Simulation summary

When PrFe$_{2}$Ge$_{2}$ (I4/mmm) (+2.25% shear strain between [100] and [001]) is calculated with DFT (PBEsol) (remark: doubtful), the average DOS within approximately ±0.2 eV of the Fermi level is 1.414 states/eV per atom, the spin polarization near E$_{F}$ is 61.03 %, the maximum local spin moment is 1.881 μB and the strain energy is 1.848 meV atom⁻¹.
We ran DFT (PBEsol) on Rb4AgFeF8 (C2/m) (-1% uniaxial strain along [010]) (remark: not the ground state) and found that its maximum local spin moment is 3.700 μB, its strain energy is 0.402 meV atom⁻¹ and its uniaxial tensile stress (negative in compression) is -0.683 GPa.
When YScInN$_{3}$ (P3m1) (-0.8% biaxial strain in the (10-10) plane) is calculated with optB88-vdW, the calculated E$_{g}$ (direct) is 2.041 eV.
When BaZrNi$_{10}$ (P6/mmm) (+1% biaxial strain in the (0001) plane) is calculated with DFT (PBE), the length of lattice vector a is 4.954 Å, the lattice constant c is 7.967 Å, the mass per unit volume is 7.998 g/cm³, the mean nearest-neighbour (NN) spacing is 2.494 Å, the shortest Ni–X distance (X in the first shell) is 2.399 Å and the maximum first-shell bond length around nickel is 2.860 Å.
We ran MACE-MPA-0+D3(BJ) (machine-learned potential) on LaGaAl$_{2}$O$_{6}$ (R3) and found that its bulk elastic modulus is 190 GPa.
When Ba2LiAlO4 (P4/mmm) is calculated with SevenNet-0 (machine-learned potential), the bulk elastic modulus is 78 GPa.
When ordered Pt$_{3}$Li$_{3}$ZnSn$_{0.5}$Ge$_{0.5}$ (Fmm2) is calculated with DFT (LDA), the cell volume per atom is 13.9 A^3/atom.
We ran DFT (PBE) on a sheet of BiTaS$_{2}$Se$_{2}$ and found that its length of lattice vector a is 3.527 Å, its lattice parameter b is 6.780 Å, its mean nearest-neighbour (NN) spacing is 2.587 Å and its thickness between the outermost atoms is 3.496 Å.
We ran WC on Zr$_{2}$HfO$_{6}$ (I4/mmm) and found that its calculated E$_{g}$ (direct) is 3.578 eV.
We ran DFT (PBE) on Ga$_{4}$N$_{2}$PAs (P3m1) (+1.5% uniaxial strain along [0001]) and found that its length of lattice vector a is 3.585 Å, its lattice constant c is 12.10 Å, its mass per unit volume is 5.091 g/cm³, its mean nearest-neighbour (NN) spacing is 2.139 Å, its shortest N–X distance (X in the first shell) is 1.987 Å and its maximum first-shell bond length around nitrogen is 2.143 Å.
We ran GW (G0W0@PBE) on cubic LaAlO$_{3}$ (Pm$\bar{3}$m) (-1.5% uniaxial strain along [111]) and found that its calculated energy band gap is 4.77 eV. In the lab, unstrained LaAlO3 (rhombohedral perovskite, R-3c) shows a band gap of 5.5 eV (single crystal, 300 K, VUV optical absorption).
We ran optB86b-vdW on NiFe (Fmmm) (+2% uniaxial strain along [100]) and found that its average DOS within approximately ±0.2 eV of the Fermi level is 0.958 states/eV per atom, its spin polarization near E$_{F}$ is -53.07 % and its maximum local spin moment is 2.561 μB. As measured, unstrained Fe0.5Ni0.5 (alloy, Fm-3m) has an ordered moment of 2.54 μB (single crystal, for Fe, 300 K, disordered, neutron scattering).
We ran DFT (PBE) on CuPt-ordered InAlP2 (R3m) and found that its cell volume per atom is 23.5 A^3/atom.
When SiO2 (I41/amd) is calculated with DFT (PBE) (remark: doubtful: it includes the strain energy of another functional's geometry), the formation energy per atom is -2.54 eV/atom. In experiments on SiO2 (cristobalite), the formation enthalpy is -909.5 kJ/mol, or -3.142 eV/atom (298 K, marked uncertain).
We ran DFT (PBE) on ZrO$_{2}$ (P4$_{2}$/nmc) and found that its calculated energy band gap is 3.92 eV. Experimentally, ZrO2 (P42/nmc) has a band gap of 5.8 eV (tetragonal).
We ran DFT (PBE) on a sheet of CoNiBr4 (+2.25% biaxial strain in its plane) and found that its VBM depth below vacuum is 6.18 eV.